{"compound": "TiTa2Pt", "space_group": "Ama2", "method": "DFT-PBEsol", "phonon-limited resistivity at 300 K [μΩ cm]": 33}
{"compound": "CaHgBr2", "space_group": "R-3m", "method": "PET-MAD-S 1.6 (machine-learned potential)", "formation energy [eV per atom]": -1.8}
{"compound": "scheelite-type LuVO4", "space_group": "I41/a", "method": "RS-DDH+SOC", "calculated band gap [eV]": 4.6, "expt.": "LuVO4 (I41/amd): band gap 3.87 eV (luminescence excitation spectra)"}
{"compound": "ordered LaAl1.5Ga0.5", "space_group": "Pmm2", "system": "in the La2Al3Si lattice", "method": "DFT-PBEsol", "electron-phonon coupling constant λ": 0.474, "electrons' mean free path at 300 K [nm]": 4.482}
{"compound": "Mg3Zn3S4Te2", "space_group": "P3m1", "method": "MS0", "volume [Å³ per atom]": 24}
{"compound": "cadmium diarsenide", "space_group": "I4122", "system": "+1.6% [001] uniaxial strain", "method": "DFT-PBEsol", "volume [Å³ per atom]": 25}
{"compound": "InAl3N2Sb2", "space_group": "Cm", "method": "DFT (LDA)", "density of states within about 0.2 eV of the Fermi level [states/eV per atom]": 0.239}
{"compound": "Sc2CuGa3", "space_group": "P3m1", "method": "PET-OMat-S (machine-learned potential)", "elastic constant C44 [GPa]": 69.66, "Poisson's ratio (Hill average)": 0.211, "longitudinal speed of sound in a polycrystal [km/s]": 5.405, "transverse speed of sound in a polycrystal [km/s]": 3.272, "elastic Debye temperature [K]": 414.4}
{"compound": "HfAuPtZn", "space_group": "F-43m", "method": "MACE-MPA-0 (machine-learned potential)", "volume [Å³ per atom]": 17}
{"compound": "Be2Zn3S4Te", "space_group": "R3m", "method": "DFT-r2SCAN", "hole mass (harmonic mean over directions) [m_e]": 0.369}
{"compound": "K3RbMgAs2", "space_group": "R3m", "method": "DFT-PBEsol", "elastic constant C13 [GPa]": 6.45, "elastic constant C33 [GPa]": 34.42, "elastic constant C44 [GPa]": 4.58, "Poisson's ratio (Hill average)": 0.294, "longitudinal speed of sound in a polycrystal [km/s]": 3.224, "transverse speed of sound in a polycrystal [km/s]": 1.742}
{"compound": "Cd2GeSn3Se6", "space_group": "C2/m", "method": "HISS", "remark": "doubtful: the cell and its end members may not have kept one structure", "energy of mixing from CdSnSe2 and GeSnSe2 in the P4/mmm structure [meV/atom]": 4.873}